DFT results

Calculations on MgZn3O4 [#38] (-0.8% [010] uniaxial strain) with vdW-DF-cx yield a calculated band-gap energy of 1.29 eV. As measured, MgZn3O4 (alloy, P63mc) has a band gap of 3.83 eV (film, optical absorption).
Calculations on YAlO3 [#155] (at 4 gigapascals) with DFT-LDA yield a calculated band-gap energy of 4.11 eV.
With HSEsol, we obtain for SrTiO3 [#38] (at 4.5 gigapascals) a calculated band-gap energy of 3.27 eV. Experiment gives SrTiO3 (perovskite, Pm-3m) at ambient pressure a band gap of 3.25 eV (indirect).
Calculations on A-type Y2O3 with HSE06 hybrid DFT yield a calculated band-gap energy of 5.67 eV. In the lab, Y2O3 (cubic, Ia-3) shows a band gap of 5.6 eV.
With PBE0, we obtain for InS [#12] a calculated band-gap energy of 2.06 eV. In experiments on InS (Pnnm), the band gap is 1.9 eV (single crystal, 300 K, optical measurements).
Calculations on Sr2PtTeO6 [#87] with DFT (PBEsol) (remark: doubtful: the gap is so narrow that the bands may be crossed or inverted) yield a calculated band-gap energy of 0.12 eV.
Calculations on CdZn5S5Se [P3m1] with HSE06@PBE yield a calculated band-gap energy of 2.20 eV.
With DFT (PBE), we obtain for Cr2Fe2C [P4/mmm] (remark: doubtful) a calculated band-gap energy of 0.00 eV.
Calculations on TaNbP2 [#7] (biaxially strained by +1.5% in the (001) plane) with r2SCAN meta-GGA yield a calculated band-gap energy of 0.00 eV.
With r2SCAN meta-GGA, we obtain for Sn5C3 [#8] a calculated band-gap energy of 0.00 eV.
With PBE0@PBE, we obtain for Ba2LaRuO6 [#148] (at 5 gigapascals) a calculated band-gap energy of 2.88 eV.
Calculations on BiMn2ScO6 [#146] (biaxially strained by -2.4% in the (0001) plane) with HSE06 hybrid DFT yield a calculated band-gap energy of 0.88 eV.
With HSE06 hybrid DFT, we obtain for ZrSe3 [#11] a calculated band-gap energy of 1.06 eV. As measured, it has an optical gap of 1.25 eV (ZrSe3 type).
Calculations on NbMoN2 [#156] (strained +2.25% in shear between [1-100] and [0001]) with DFT (PBE) yield a calculated band-gap energy of 0.00 eV.
Calculations on GaAlN2 [#156] with GW (G₀W₀@PBE) yield a calculated band-gap energy of 3.82 eV.
With HSE06 hybrid DFT, we obtain for a free-standing 2D crystal of MoZrTiS6 a calculated band-gap energy of 0.00 eV.